DFT results

crystal	symmetry	case	functional	remark	average volume per atom [Å3/atom]	measured
monoclinic ordered Al$_{1.5}$In$_{0.5}$S$_{3}$	Cm	+2% isotropic strain within the (001) plane	SCAN+rVV10	-	25.7	-
CdI2-type HfSe$_{2}$	-	-	r²SCAN+D3(BJ)	-	25.1	-
rhombohedral Cs$_{2}$Ge$_{2}$O$_{3}$	R-3m	-	r²SCAN+rVV10	-	22.9	-
cubic GaN	-	-	LAK	-	11.8	GaN (P63mc): volume = 11.52 Å³/atom (diffraction)
pyrite-type PtSb$_{2}$	-	-2.25% isotropic strain within the (001) plane	rev-vdW-DF2	-	22.4	unstrained PtSb2 (Pa-3): volume = 22.28 Å³/atom (diffraction)
tetragonal ordered PtS$_{0.5}$Se$_{0.5}$	P-4m2	-1% [110] uniaxial strain	SG4	-	19.6	-
orthorhombic CeCoSi$_{3}$	Fmm2	-	r²SCAN	-	15.9	-
orthorhombic ZrGeO$_{4}$	Cmmm	+1.6% isotropic strain within the (010) plane	SevenNet-0 (machine-learned potential)	-	11.8	unstrained ZrGeO4 (I41/a): volume = 10.41 Å³/atom (diffraction)
CsBi2F7	Cmmm	-	GGA-PBEsol	-	19.5	-
rhombohedral ordered AlP$_{0.5}$As$_{0.5}$	R3m	+2.25% isotropic strain within the (0001) plane	GGA-PBEsol	-	22.3	-
tetragonal Ir$_{3}$Co$_{2}$	I4/mmm	-	r²SCAN	doubtful	13.0	-
Mg3BN3	P63/mmc	-0.8% biaxial strain in the (10-10) plane	HSE06	-	12.3	unstrained Mg3BN3 (P63/mmc): volume = 12.46 Å³/atom (diffraction)
trigonal Li$_{2}$PbF$_{6}$	P-31m	-	GGA-PBEsol	-	11.4	-
trigonal Pb$_{3}$SSe$_{2}$	P-3m1	-	GGA-PBEsol	-	27.5	-
monoclinic Nb$_{2}$CSTe	Cm	-	rVV10	-	18.2	-
BeZn2HgTe4	P-42m	-	r²SCAN	-	28.6	-
orthorhombic ScLaSi$_{2}$	Amm2	-	GGA-PBEsol	-	21.6	-
MnAl	Pm-3m	-0.8% biaxial strain in the (110) plane	r²SCAN	-	13.8	-
La2Co4Si3Ge	Amm2	-	r²SCAN	-	16.3	-
orthorhombic ordered Ge$_{0.5}$Si$_{0.5}$O$_{2}$	Cmmm	-2% isotropic strain within the (001) plane	rigid-ion Morse (force field)	-	8.7	-
monoclinic HfSnO$_{4}$	C2/m	-	r²SCAN+D3(BJ)	-	13.7	-
Si-III	-	-	SG4	-	17.6	volume = 18.26 Å³/atom (diffraction)
monoclinic CsRbThBaS$_{4}$	P2/m	-	MACE-MPA-0 (machine-learned potential)	-	33.8	-
trigonal CuO	P3m1	-	GGA-PBEsol	-	11.0	CuO (C2/c): volume = 10.11 Å³/atom (diffraction)